DFT results

PBEsol predicts that a S$_{\mathrm{O}}$ center (1-fold site) in a sheet of zirconium tungstate (1 in 24) (remark: doubtful) has a valence band maximum below the vacuum level of 7.92 eV.

r2SCAN+D3(BJ) predicts that a sheet of HfTaSe2Te2 (P2/m) (3 layers) has an electronic DOS in a window of about ±0.2 eV centered on the Fermi energy of 0.437 states/eV per atom.

SevenNet-0 (machine-learned potential) predicts that WMo2Cr (P4/mmm) has a Hill shear modulus of 14.24 GPa, a Hill-averaged Young's modulus of 41.90 GPa, an elastic stiffness c11 of 299.7 GPa, an elastic stiffness c12 of 218.0 GPa, an elastic stiffness c13 of 219.4 GPa and an elastic stiffness c33 of 308.4 GPa.

HSE06 predicts that a N$_{\mathrm{i}}^{×}$ center in orthorhombic VSr$_3$N$_3$ (#63) (28-atom cell, from the pure elements) has a defect formation enthalpy ΔH$_f$ of -0.17 eV.

r²SCAN gives HfPt2O6 (P-31m) (remark: doubtful) an electron band mass of 0.80 m0.

PBEsol predicts that the (11$\bar{2}$0) face of trigonal ordered Ga$_{0.25}$Al$_{0.75}$P$_{0.75}$As$_{0.25}$ (#156) (3.9 Å film) has a surface energy per unit area of 0.72 J/m^2.

WC gives the (110) face of tetragonal RhW (#123) (11.6 Å film) (remark: doubtful: it includes the strain energy of another functional's geometry) a surface energy per unit area of 3.52 J/m^2.

r²SCAN predicts that a V$_{\mathrm{Br}}^{×}$ center in tetragonal K$_3$OBr (#127) (30-atom cell) has a cell spin magnetic moment of 1 μB and a maximum local spin moment of 0.014 μB.

r²SCAN predicts that stannite Cu2CdGeSe4 (I-42m) has an a of 5.779 angstrom and a unit-cell edge length c of 11.07 angstrom. As measured, Cu2CdGeSe4 (I-42m) has a = 5.749, c = 11.056 Å (stannite, 300 K).

SevenNet-0 (machine-learned potential) predicts that N substituting for S (site 2 of 3) in Sc5GeS5 (C2/m) (1 in 20) has a substitutional energy of 0.75 eV.

r²SCAN predicts that Cd3Zn2Te5 (Cm) has a calculated energy gap of 1.31 eV. In experiments on Zn0.40Cd0.60Te (alloy, F-43m), the band gap is 1.84 eV (film, 4.5 K, exciton photoluminescence plus binding energy).

HISS predicts that the (001) face of tetragonal Sn$_6$Fe$_4$Mg (#121) (9.5 Å film) (remark: doubtful) has a spin polarisation near the Fermi level of -12.22 %.

PBEsol predicts that trigonal Al$_3$PdSc$_3$Si$_2$ (#157) has an electronic DOS in a window of about ±0.4 eV centered on the Fermi energy of 0.435 states/eV per atom.

PBEsol gives Co6HfZr2Si6 (Fmmm) a V/N of 13.1 Å³/atom.

PBEsol gives the (100) face of orthorhombic H$_2$MnOCl$_2$ (#62) (13.3 Å film) (remark: doubtful: the result may have an error that comes from the set-up or the analysis) a maximum local spin moment of 4.246 μB.

BEEF-vdW predicts that the (100) face of orthorhombic SnNi$_5$ (#65) (3.7 Å film) has an electronic DOS in a window of about ±0.2 eV centered on the Fermi energy of 1.448 states/eV per atom, a spin polarisation near the Fermi level of -58.13 % and a maximum local spin moment of 0.518 μB.

PET-MAD-S 1.6 (machine-learned potential) predicts that a Ga$_{\mathrm{Ge}}$ center in tetragonal TaLaGe (#129) (1 in 8) has a substitutional energy of 0.66 eV.

vdW-DF-C09 predicts that a (001) film of VFe2Pt2 (about 8 Å thick ({110} on the underlying tetragonal axes), with Pd for the outermost Pt) (remark: doubtful) has a magnetic moment per atom of 0.79 μB/atom.

r2SCAN+D3(BJ) predicts that a 2D sheet of 2H-tin disulfide (#164) (1 layer) has a valence band maximum below the vacuum level of 7.09 eV. As measured, SnS2 (P-3m1) has an ionisation energy of 6.54 eV.

r2SCAN+D3(BJ) gives a 2D sheet of trigonal BiSF (#156) (3 layers) a cleavage energy E$_{cl}$ of 0.62 J/m^2.

AM05 gives a P$_{\mathrm{O}}$ center (site 1 of 4) in monoclinic ordered LaTa$_{0.5}$Nb$_{0.5}$O$_4$ (#3) (12.5% P) a cell spin magnetic moment of 1 μB and a maximum local spin moment of 0.345 μB.

r²SCAN gives a Se$_{\mathrm{Br}}$ center (5-fold site) in orthorhombic MnLi$_2$Br$_4$ (#65) (1 in 16) a calculated max. energy gap near E$_F$ of 1.706 eV and a calculated HOMO-LUMO gap of 0.749 eV.

vdW-DF3-opt1 predicts that a Li$_{\mathrm{Ru}}$ center in tetragonal Al$_3$Ru$_2$ (#139) (25% Li) has an electronic DOS in a window of about ±0.4 eV centered on the Fermi energy of 0.359 states/eV per atom.

r²SCAN predicts that the (100) surface of TaPd3 (P21/m) (9.5 Å film) has a surface energy per unit area of 1.97 J/m^2.